DFT results

Q: What does MACE-MPA-0 (machine-learned potential) give for Nb3Zn2 (I4/mmm) (remark: without LO-TO splitting)?
A: The highest optical phonon frequency at Γ is 195 1/cm.

Q: What does r2SCAN give for Ba2CuNiO4 (C2/m) (remark: without LO-TO splitting)?
A: The highest optical phonon frequency at Γ is 574 1/cm.

Task: estimate the PBEsol result for MoRh2Zn (P4/mmm) (remark: without LO-TO splitting).
Answer: highest optical phonon frequency at Γ 249 1/cm

Task: estimate the PET-OMat-S (machine-learned potential) result for Na3Sr3AsSb2 (P-62m) (at 3 GPa) (remark: without LO-TO splitting).
Answer: highest optical phonon frequency at Γ 218 1/cm

Q: What does r2SCAN give for Ag2ZnSiSSe3 (Cm) (under biaxial strain of -1.6% in the (100) plane) (remark: without LO-TO splitting)?
A: The highest optical phonon frequency at Γ is 478 1/cm.

Q: What does r2SCAN give for LiGaS2 (I-42d) (remark: without LO-TO splitting)?
A: The highest optical phonon frequency at Γ is 380 1/cm.

Q: What does r²SCAN+D3(BJ) give for CaY2F8 (C2/m) (remark: without LO-TO splitting)?
A: The highest optical phonon frequency at Γ is 537 1/cm.

Task: estimate the MACE-MPA-0 (machine-learned potential) result for WAu5 (Cmmm) (remark: without LO-TO splitting).
Answer: highest optical phonon frequency at Γ 136 1/cm

Q: What does revPBE0 give for LaAgO3 (Ama2) (remark: without LO-TO splitting)?
A: The highest optical phonon frequency at Γ is 627 1/cm.

Q: What does PBEsol give for Zn5S4Se (R3m) (remark: without LO-TO splitting)?
A: The highest optical phonon frequency at Γ is 335 1/cm.

Q: What does r²SCAN+D3(BJ) give for SrO2 (Cmcm) (+0.75% uniaxial strain along [001]) (remark: without LO-TO splitting)?
A: The highest optical phonon frequency at Γ is 890 1/cm.
Measurements on unstrained SrO2 (I4/mmm) find a highest zone-centre phonon of 865 cm⁻¹ (powder, Raman).

Q: What does HSE06 give for Pd2Cd5Cu (Cmmm) (at the lattice parameters of Pd2Cd5Au) (remark: without LO-TO splitting)?
A: The highest optical phonon frequency at Γ is 166 1/cm.

Q: What does PET-OMAD-S (machine-learned potential) give for Ni3C (R-3c) (+2% biaxial strain in the (10-10) plane) (remark: without LO-TO splitting)?
A: The highest optical phonon frequency at Γ is 707 1/cm.

Q: What does PBEsol give for AuGaSe2 (P42/m) (under biaxial strain of +1% in the (110) plane) (remark: without LO-TO splitting)?
A: The highest optical phonon frequency at Γ is 277 1/cm.

Q: What does r²SCAN+D3(BJ) give for Sn3S5Se (P3m1) (on the lattice of V3S5Se) (remark: without LO-TO splitting)?
A: The highest optical phonon frequency at Γ is 400 1/cm.

Task: estimate the PBEsol result for L12 Pt3In (uniaxial [001] strain of +3.6%, laterally clamped) (remark: without LO-TO splitting).
Answer: highest optical phonon frequency at Γ 172 1/cm

Q: What does SevenNet-l3i5 (machine-learned potential) give for CsRbPdF4 (Pmmm) (remark: without LO-TO splitting)?
A: The highest optical phonon frequency at Γ is 510 1/cm.

Q: What does GFN1-xTB (tight binding) give for B5N2P2As (I-4m2) (remark: without LO-TO splitting)?
A: The highest optical phonon frequency at Γ is 908 1/cm.

Task: estimate the PBEsol result for HfPtNiZn (F-43m) (remark: without LO-TO splitting).
Answer: highest optical phonon frequency at Γ 169 1/cm

Task: estimate the SevenNet-0 (machine-learned potential) result for TaZr2 (P6/mmm) (remark: without LO-TO splitting).
Answer: highest optical phonon frequency at Γ 155 1/cm

Task: estimate the r2SCAN result for hexagonal MoSi2 (remark: without LO-TO splitting).
Answer: highest optical phonon frequency at Γ 419 1/cm
In the lab, MoSi2 (I4/mmm) shows a highest zone-centre phonon of 440 cm⁻¹ (Raman scattering).

Q: What does PET-MAD-S 1.6 (machine-learned potential) give for Nb4Mn (I4/m) (+3% biaxial strain in the (001) plane) (remark: without LO-TO splitting)?
A: The highest optical phonon frequency at Γ is 231 1/cm.

Q: What does EAM (force field) give for TiCuAl4 (P3m1) (remark: without LO-TO splitting)?
A: The highest optical phonon frequency at Γ is 297 1/cm.

Task: estimate the PBEsol result for CaSrF2 (R-3m) (remark: without LO-TO splitting).
Answer: highest optical phonon frequency at Γ 291 1/cm